Simulation summary

According to MACE-MPA-0 (machine-learned potential), Cu2C2N2TeSe (P3m1, no. 156) has an enthalpy of formation of 0.22 eV per atom. According to r2SCAN+rVV10, Hf3Ti2Se7Te3 (P3m1) has a volume of 25.7 Å^3/atom. At the DFT (PBEsol) level, SrTiO3 (P4mm) shows a calculated min. direct gap of 2.225 eV. In experiments on SrTiO3 (cubic perovskite, Pm-3m), the smallest direct gap is 3.77 eV (single crystal, 300 K, spectroscopic ellipsometry). At the DFT (PBEsol) level, Rb2K2CdBi2 (R-3m, no. 166) shows a conduction-band effective mass of 0.17 mₑ. At the PET-OMat-S (machine-learned potential) level, CaSe (P63/mmc) shows a stiffness matrix element C44 of 29.85 GPa, an isotropic Poisson ratio (VRH) of 0.235, a longitudinal sound speed in the polycrystalline material of 4.823 km/s, a polycrystalline transverse sound velocity of 2.838 km/s and a Debye temperature derived from elastic moduli of 312.5 K. According to DFT (PBEsol), V5Ir (Cmmm, no. 65) (remark: doubtful: two programs disagree under PBEsol) has an imaginary refractive index (589 nm) of 4.026 and an imaginary refractive index (193 nm) of 2.583. According to HSE06 hybrid DFT, Cd2Ga2Sn3 (P1) (remark: doubtful: it includes the strain energy of another functional's geometry) has an energy relative to the P-1 ordering with 50% unlike pairs of 1.632 meV atom⁻¹. According to HSE06 hybrid DFT, FeIn4 (Im-3m, no. 229) (remark: doubtful) has an isotropic Poisson ratio (VRH) of 0.271, a longitudinal sound speed in the polycrystalline material of 3.527 km/s, a polycrystalline transverse sound velocity of 1.978 km/s and a Debye temperature derived from elastic moduli of 225.3 K. At the WC level, ZnIn4As4S (R3m, no. 160) (at the lattice parameters of ZnGa4As4S) shows a calculated min. direct gap of 0.299 eV. According to HLE17, BaHfN2 (P4/nmm, no. 129) has a calculated E_gap of 1.67 eV. Experiment gives it a band gap of 2.17 eV (polycrystal, optical absorption edge). According to BEEF-vdW, HfZrCu2Ga2 (P-6m2, no. 187) (under uniaxial strain of +1% in the [0001] direction) has a calculated E_gap of 0.00 eV. According to DFT-LDA, Ti2Mn2Ir2GaAl (P-4m2, no. 115) has a lowest Γ-point phonon frequency excluding acoustic modes (imaginary reported as negative) of 112.2 cm-1. At the DFT-LDA level, MoCo2Ti (I4/mmm, no. 139) (under 10 GPa) shows an average DOS within approximately ±0.2 eV of the Fermi level of 1.080 states/eV per atom and a mean magnitude of the group velocity on the Fermi surface of 3.475 10⁵ m/s. According to DFT-LDA, CsKPdSi2 (P3m1, no. 156) (at the lattice parameters of CsRbPdSi2) has a conduction-band effective mass of 0.33 mₑ. At the HSE06+D3 level, C18H14O2Se2 (P-1, no. 2) (+1.5% biaxial strain parallel to (001)) shows a longest C bond length in the first coordination shell of 1.425 Å and a (001) out-of-plane strain of -1.690 %. At the HSE06 hybrid DFT level, La2Co4MgZn (Amm2, no. 38) shows a calculated E_gap of 0.00 eV. According to r2SCAN meta-GGA, Ti6W5Rh (Immm) has an average DOS within approximately ±0.4 eV of the Fermi level of 1.172 states/eV per atom. According to DFT-LDA, V2Sn (Cmcm, no. 63) has a volume of 15.0 Å^3/atom. According to r2SCAN meta-GGA, Pb5SnZnS7 (R3m, no. 160) has a volume of 25.0 Å^3/atom. At the r2SCAN+D4 level, C9H3Br2NO2S (C2/c) shows an enthalpy of formation of -0.10 eV per atom. According to SevenNet-l3i5 (machine-learned potential), Ni5GaSi (P4/mmm) has a stiffness matrix element C44 of 74.50 GPa, an isotropic Poisson ratio (VRH) of 0.371, a longitudinal sound speed in the polycrystalline material of 5.483 km/s, a polycrystalline transverse sound velocity of 2.480 km/s and a Debye temperature derived from elastic moduli of 364.9 K. According to r2SCAN meta-GGA, epsilon-Ti2N (P42/mnm, no. 136) (strained +1.5% in shear between [110] and [001]) has an average distance from each atom to its closest neighbor of 2.066 Å, a distance from nitrogen to the closest atom in its first coordination shell of 2.060 Å and a longest N bond length in the first coordination shell of 2.084 Å. At the r2SCAN meta-GGA level, Rh (Cmcm, no. 63) shows a calculated E_gap of 0.00 eV. When Rh (phase not stated) is measured, the band gap is 0 eV (a metal, no gap). According to SG4, Zr3ZnIn2 (P4/mmm, no. 123) has a bulk modulus of 106 GPa.